## Na2YInI6 [R3]
LDA results
energy of formation: -1.57 eV per atom

## Pb3O4 [P21/c]
MACE-MPA-0 (machine-learned potential) results
remark: doubtful: it includes the strain energy of another functional's geometry
energy of formation: -1.14 eV per atom
experiment: Pb3O4 (red lead, P42/mbc): formation enthalpy -171.7 kcal/mol (298 K)

## CdGaSn2 [P4/mmm]
r2SCAN results
energy of formation: 0.19 eV per atom

## Sc3Ru3BP2 [P-62m]
PBEsol results
energy of formation: -1.12 eV per atom

## WPt8 [I4/mmm]
rev-vdW-DF2 results
energy of formation: -0.21 eV per atom

## TiSn3Se8 [P2/m]
r2SCAN results
remark: doubtful: it includes the strain energy of another functional's geometry
energy of formation: -0.60 eV per atom

## Pt2Rh3Au4 [Fmm2]
BEEF-vdW results
energy of formation: 0.13 eV per atom

## Sn3NO4F3 [R3]
WC results
energy of formation: -1.38 eV per atom

## KAsO3 [R-3]
r2SCAN results
energy of formation: -1.63 eV per atom

## B5Bi2As2Sb [R3m]
PBEsol results
energy of formation: 0.48 eV per atom

## beta-Nb2N
optB88-vdW results
remark: doubtful: it includes the strain energy of another functional's geometry
energy of formation: -1.02 eV per atom
experiment: formation enthalpy -255.6 kJ/mol (298.15 K, combustion bomb calorimetry)

## Ba2SrSc [P4mm]
OFR2 results
energy of formation: 0.23 eV per atom

## Sr2CdBi2 [Cmc21]
rev-vdW-DF2 results
remark: doubtful: it includes the strain energy of another functional's geometry
energy of formation: -0.71 eV per atom

## ZrIrRhNi [Pmmm]
r2SCAN results
energy of formation: -0.65 eV per atom

## ordered In0.6Al0.4As [Imm2]
PBEsol results
energy of formation: -0.28 eV per atom

## W3SnSe4Te4 [Pmm2]
HSE06 results
remark: doubtful: it includes the strain energy of another functional's geometry
energy of formation: -0.13 eV per atom

## Sn2Sb2Te3Se2 [Cm]
HSE06 results
energy of formation: -0.18 eV per atom

## Na2HfSO6 [R-3]
HSE06 results
energy of formation: -1.90 eV per atom

## Mo3Cu2 [I4/mmm]
SevenNet-l3i5 (machine-learned potential) results
remark: doubtful: it relaxed to a cell whose proportions differ from the given one's by over 8%
energy of formation: 0.17 eV per atom

## Mg2PtZn3 [R-3m]
r2SCAN results
energy of formation: -0.48 eV per atom

## Li2SrTiO4 [I-42m]
PBEsol+D3(BJ) results
energy of formation: -2.82 eV per atom

## KNa2Sb [Fm-3m]
PET-OMat-S (machine-learned potential) results
energy of formation: -0.43 eV per atom

## Pt7Au [Fm-3m]
PBEsol results
energy of formation: 0.03 eV per atom

## Sb2Te2SeS [P-1]
rev-vdW-DF2 results
energy of formation: -0.12 eV per atom